DFT results

monoclinic BiSbSe3 [No. 8], at 6 GPa; PBE+D3(BJ); first-shell Se bond distance (max.): 2.985 angstrom; volume change: -11.66 %
GdN [Fm-3m], at 8 GPa; PBEsol; volume per atom: 14.3 Å3/atom [experiment: GdN (Fm-3m) at ambient pressure: volume 15.62 Å³/atom (diffraction)]
delafossite CuAlO2 [R-3m]; rigid-ion Morse (force field); volume per atom: 9.8 Å3/atom [experiment: volume 10.04 Å³/atom (diffraction)]
tetragonal Li4AsH [No. 88], -2.25% uniaxial strain along [001]; AM05; calculated lowest direct band-gap energy E_dir: 1.417 eV